When C3H9ClSi (P21/m) (at a pressure of 4 GPa) is calculated with HSE06+D3, the volume per atom is 8.7 Å³/atom. Experimentally, C3H9ClSi (P21/m) at ambient pressure has a volume of 11.72 Å³/atom (157 K, diffraction).
When PS3F (Pc) ((100) plane strained biaxially by +1.2%) is calculated with PET-MAD-S 1.6+D3(BJ) (machine-learned potential), the volume per atom is 23.2 Å³/atom.
We ran vdW-DF2 on hexagonal close-packed Lu (-0.75% [11-20] uniaxial strain) and found that its volume per atom is 30.0 Å³/atom. Experimentally, unstrained Lu (P63/mmc) has a volume of 29.69 Å³/atom (diffraction).
When CrPd3 (I4/mmm) (-1.6% biaxial strain in the (001) plane) is calculated with rMS-RPBEl (remark: doubtful), the volume per atom is 14.5 Å³/atom.
We ran HSE06 hybrid DFT on Pb3SnSeSTe2 (Cm) and found that its volume per atom is 30.9 Å³/atom.
When SbInF6 (R-3) ((0001) plane strained biaxially by -1.5%) is calculated with r2SCAN meta-GGA, the volume per atom is 15.7 Å³/atom.
When SiSSe (P21/c) is calculated with HSE06+D3, the volume per atom is 26.1 Å³/atom.
We ran DFT-LDA on LiIO3 (P63) (+2% uniaxial strain along [0001]) and found that its volume per atom is 12.3 Å³/atom. Experimentally, unstrained LiIO3 (P63) has a volume of 13.44 Å³/atom (diffraction).